DFT results

compound & symmetry & case & observed & theory & remark & result \\
\hline
tetragonal La$_{2}$FeO$_{4}$ & I4/mmm & - & - & r2SCAN & - & formation energy -3.01 eV/atom \\
orthorhombic KAgF$_{2}$ & Pmma & - & - & PBEsol+D3 & - & V/N 15.7 A^3/atom \\
Ni3Si & Fm-3m & on the lattice of Mn3Si & - & HSE06 & - & density of states N(E) averaged over approximately E$_{F}$ ± 0.2 eV 0.453 states/eV per atom; maximum local spin moment 0.046 Bohr magnetons \\
HfAlNbN3 & P-3m1 & P-3m1 order with 33% unlike pairs & - & PET-OMAD-S (machine-learned potential) & - & Hill shear modulus 147.0 GPa; Young's modulus (Voigt–Reuss–Hill average) 371.9 GPa; maximum phonon frequency at Γ (simulation cell) 691.4 cm-1; energy relative to the ordered P3m1 structure 21.17 meV atom⁻¹; ν (Hill average) 0.265; polycrystalline longitudinal sound velocity 7.037 km s⁻¹ \\
rhombohedral CuInSe$_{2}$ & R$\bar{3}$m & under biaxial strain of -1.5% in the (0001) plane & - & mBEEF & - & density of states N(E) averaged over approximately E$_{F}$ ± 0.2 eV 0.454 states/eV per atom; mean Fermi velocity ⟨v$_{F}$⟩ 4.444 10⁵ m/s \\
orthorhombic Al$_{2}$NbW$_{5}$ & Cmmm & - & - & HSE06 & - & formation energy 0.13 eV/atom \\
rhombohedral BaGdS$_{2}$ & R$\bar{3}$m & under biaxial strain of -1.2% in the (0001) plane & - & r2SCAN & - & density of states N(E) averaged over approximately E$_{F}$ ± 0.2 eV 0.382 states/eV per atom; mean Fermi velocity ⟨v$_{F}$⟩ 6.001 10⁵ m/s; spin polarization near the Fermi level -8.27 %; maximum local spin moment 6.801 Bohr magnetons \\
Rh2Al3 & I4/mmm & - & - & r2SCAN & - & unit cell dimension a 3.100 angstrom; unit-cell parameter c 14.25 angstrom; crystallographic density D$_{x}$ 6.954 g/cm3; mean NN distance 2.558 angstrom; shortest distance between rhodium and a neighbouring atom 2.534 angstrom \\
orthorhombic Al$_{3}$BAs$_{3}$Sb & Amm2 & uniaxial [001] strain of -1% & - & r2SCANh & - & calculated direct gap E$_{g}$,dir 1.494 eV \\
Lu2Se3 & R-3m & - & - & r2SCAN+D3(BJ) & - & direction-averaged hole mass m$_{h}$ (harmonic mean) 0.614 m_e; 50th-percentile optical transition energy 5.467 eV \\
monoclinic TiAu$_{4}$ & C2/m & - & - & rMS-RPBEl & - & density of states N(E) averaged over approximately E$_{F}$ ± 0.2 eV 0.422 states/eV per atom \\
tetragonal Sr$_{4}$PBiS & I4mm & - & - & MACE-MPA-0+D3(BJ) (machine-learned potential) & - & V/N 34.3 A^3/atom \\
FeI3 & R-3 & - & - & r2SCAN+rVV10 & - & maximum local spin moment 3.855 Bohr magnetons \\
C6H2Br2N2O & P212121 & at 4 GPa & - & BLYP+D3(BJ) & - & direction-averaged hole mass m$_{h}$ (harmonic mean) 4.180 m_e \\
tetragonal TiCuSiP & P4/nmm & - & - & HSE12 & - & calculated electronic band gap 0.00 eV \\
tetragonal SnInO$_{4}$ & I$\bar{4}$m2 & under biaxial strain of -2.4% in the (110) plane & - & PET-OMat-S (machine-learned potential) & - & strain energy per atom 5.116 meV atom⁻¹; average in-plane stress (tensile positive) -2.159 GPa \\
AgHSe & Cc & - & - & PET-OMAD-S (machine-learned potential) & doubtful: the cell is unstable against strain in DFT & bulk modulus 27 GPa \\
orthorhombic ordered CrTa$_{0.5}$Nb$_{0.5}$C$_{2}$ & Imma & Imma site ordering, fraction of unlike pairs = 46% & - & r2SCAN & - & V/N 10.2 A^3/atom \\
Na2CdBr4 & Cmmm & -2.25% uniaxial strain along [001], other dimensions held & - & Hartree-Fock & - & calculated direct gap E$_{g}$,dir 11.15 eV \\
ilmenite-type ZnSnO$_{3}$ & R$\bar{3}$ & - & a = 5.284, c = 14.091 Å (powder, X-ray diffraction) & r2SCAN & - & crystallographic density D$_{x}$ 6.726 g/cm3; mean NN distance 2.035 angstrom; unit cell dimension a 5.310 angstrom; unit-cell parameter c 14.08 angstrom; mean Zn-site bond distance (CN = 6) 2.163 angstrom \\
tetragonal Ta$_{2}$Mn$_{3}$Al & P4/mmm & under biaxial strain of -2.4% in the (110) plane & - & LDA & - & total magnetic moment per atom 0.25 μB per atom \\
orthorhombic ZnGaSnSb$_{3}$ & Imm2 & - & - & HISS & doubtful & calculated electronic band gap 0.57 eV \\
La6In2N & Fm-3m & - & - & PBEsol & - & ν (Hill average) 0.235; polycrystalline longitudinal sound velocity 3.369 km s⁻¹; v$_{t}$ (polycrystal) 1.982 km s⁻¹; θ$_{D}$^el 214.0 K \\
ZrTi3Se12 & Cm & +0.5% uniaxial strain along [100] & - & HSE06+D3 & - & calculated direct gap E$_{g}$,dir 0.885 eV; strain energy per atom 0.104 meV atom⁻¹; σ$_{uniaxial}$ (tensile > 0) 0.471 GPa \\
La3AsS3 & P21/m & +1.6% uniaxial strain along [001], other dimensions held & - & WC & - & calculated direct gap E$_{g}$,dir 0.258 eV \\
Fe4Pt3Pd & Pmmm & - & - & HSE06 & - & density of states N(E) averaged over approximately E$_{F}$ ± 0.2 eV 0.244 states/eV per atom; spin polarization near the Fermi level -30.10 %; Hill shear modulus 76.84 GPa; Young's modulus (Voigt–Reuss–Hill average) 202.7 GPa; maximum local spin moment 3.619 Bohr magnetons; ν (Hill average) 0.319 \\
tetragonal K$_{2}$Na$_{2}$PoTe & P4/nmm & - & - & LDA & - & stiffness matrix element C33 31.75 GPa; stiffness matrix element C44 9.05 GPa; ν (Hill average) 0.285; polycrystalline longitudinal sound velocity 2.994 km s⁻¹; v$_{t}$ (polycrystal) 1.643 km s⁻¹; θ$_{D}$^el 169.7 K \\
rhombohedral Na$_{2}$Hg$_{2}$CaBi$_{2}$ & R$\bar{3}$m & under biaxial strain of +2% in the (0001) plane & - & r2SCAN+SOC & - & density of states N(E) averaged over approximately E$_{F}$ ± 0.2 eV 0.346 states/eV per atom \\
cubic ZrOsCoGa & F$\bar{4}$3m & - & - & PET-OMat-S (machine-learned potential) & - & formation energy -0.35 eV/atom \\
orthorhombic BaSiO$_{3}$ & P2$_{1}$2$_{1}$2$_{1}$ & P = 3 GPa & - & HSE06 & - & calculated direct gap E$_{g}$,dir 6.670 eV \\
tetragonal CaCdGa$_{3}$ & I$\bar{4}$m2 & - & - & PET-MAD-S 1.6 (machine-learned potential) & - & formation energy -0.38 eV/atom \\
MnPb4 & Fmmm & -2% biaxial strain in the (001) plane & - & PBEsol & not the ground state & maximum local spin moment 3.289 Bohr magnetons; strain energy per atom 8.347 meV atom⁻¹; average in-plane stress (tensile positive) -2.297 GPa \\